1. CsOH (Pnma): r2SCAN+rVV10 net magnetic moment μ 0.00 μB/atom
2. ordered Mg2.5Zn0.5Bi2 (P3m1): HSE06+D3 cell volume per atom 25.4 Å^3/atom
3. KGaSn2Se6 (P1): HSE06 calculated Eg^dir 2.30 eV
4. Ca2PH (R-3m): PBE net magnetic moment μ 0.00 μB/atom
5. KIrPtB2 (Fdd2): PBE density 9.52 g/cm3, decomposition energy ΔEd (compound minus competing phases) -48 meV per atom, atomisation energy per atom 5.49 eV/atom, density of states at the Fermi energy 0.14 per eV per atom
6. AgInI2 (I4/mcm): HSE06 calculated band gap Eg 1.16 eV
7. LiYF4 (I41/a): the Bethe-Salpeter equation (on r2SCAN's bands) Eb^BSE (lowest singlet exciton) 2.606 eV, splitting between the lowest singlet and the lowest bright exciton 23 meV, energy difference ΔE between the first non-dark singlet state and the lowest singlet state 23 meV, total oscillator strength of the lowest bright exciton 0.35 per nm³, f_osc (first bright exciton, optimal polarization) 0.5 per nm³, energy of the lowest singlet exciton relative to the lowest triplet 141.6 meV
8. Ti3Rh2Cd3 (P-62m): r2SCAN cell volume per atom 17.2 Å^3/atom
9. Li11Bi2I5 (R3m): r2SCAN density 3.64 g/cm3, decomposition energy ΔEd (compound minus competing phases) 35 meV per atom, atomisation energy per atom 2.58 eV/atom
10. LaLuAu2O4 (C2/m): HSE06 calculated Eg^dir 3.66 eV, density 9.13 g/cm3
11. RaCrF4 (I4/mcm): r2SCAN+U calculated Eg^dir 3.38 eV
12. Cs2HgCrCl6 (I4/mmm): r2SCAN+U+rVV10 calculated band gap Eg 1.06 eV
13. CuGaGe2N4 (Pc): r2SCAN net magnetic moment μ 0.00 μB/atom
14. PbFCl-type EuOCl: PBEsol Hubbard-I f-to-conduction-band excitation energy 8.5 eV
15. RbMg2Mn2As3 (P4mm): r2SCAN+rVV10 cell volume per atom 24.0 Å^3/atom
16. Mn2(SO4)3 (P-1): r2SCAN cell volume per atom 12.8 Å^3/atom
17. SnTe (Pnma): HSE06 calculated Eg^dir 0.81 eV; vs observed: SnTe (Fm-3m): band gap 0.2 eV
18. MgZn2BeTe4 (Pc): r2SCAN+rVV10 cell volume per atom 27.8 Å^3/atom
19. Cr5O8 (C2/m): r2SCAN density 5.09 g/cm3, decomposition energy ΔEd (compound minus competing phases) 57 meV per atom, atomisation energy per atom 5.41 eV/atom, density of states at the Fermi energy 0.07 per eV per atom
20. KCrCl3 (Ibam): r2SCAN+U ΔEf -1.71 eV/atom; vs observed: KCrCl3 (phase not stated): formation enthalpy -203.7 kcal/mol, or -1.767 eV/atom
21. Heusler LiNi2Ge (Fm-3m): PBE density 7.13 g/cm3, atomisation energy per atom 4.07 eV/atom, density of states at the Fermi energy 0.62 per eV per atom
22. CaFe3Co2 (P6/mmm): r2SCAN ΔEf 0.08 eV/atom
23. CoNiSiP (P4/nmm): r2SCAN density 6.58 g/cm3, decomposition energy ΔEd (compound minus competing phases) 170 meV per atom, atomisation energy per atom 4.70 eV/atom, density of states at the Fermi energy 0.20 per eV per atom
24. Ra2SrTeO6 (Fm-3m): TASK calculated band gap Eg 4.86 eV
25. Cs2TlCl6 (Fm-3m): r2SCAN+rVV10 elastic shear modulus 4 GPa, modulus of elasticity 10 GPa
26. KCu6Sn2 (P4/mmm): r2SCAN cell volume per atom 18.2 Å^3/atom
27. CaYMnGe2 (Cmcm): r2SCAN cell volume per atom 21.9 Å^3/atom
28. Co7Ga6Ge2 (R-3m): r2SCAN maximum atomic magnetic moment μ_max 0.83 μB, Js 0.25 T, magnitude of the spin polarisation of the Fermi-level density of states 51 %, energy of the lowest non-ferromagnetic order relative to the ferromagnetic state 27 meV per magnetic atom
29. Mn6Fe3Ga (I4_1md): r2SCAN (remark: the magnetic order is undecided) maximum atomic magnetic moment μ_max 3.78 μB, Js 0.57 T, magnitude of the spin polarisation of the Fermi-level density of states 15 %, energy of the lowest non-ferromagnetic order relative to the ferromagnetic state -101 meV per magnetic atom
30. VCrNiAl7 (I4/mmm), nonmagnetic calculation: r2SCAN cell volume per atom 13.7 Å^3/atom
31. Mo2SiS (P-6m2): PBE bulk modulus B0 202 GPa
32. LiAlO2 (C2/m): r2SCAN density 3.52 g/cm3, decomposition energy ΔEd (compound minus competing phases) 27 meV per atom, atomisation energy per atom 5.65 eV/atom; vs observed: LiAlO2 (phase not stated): density 2.55 g/cm³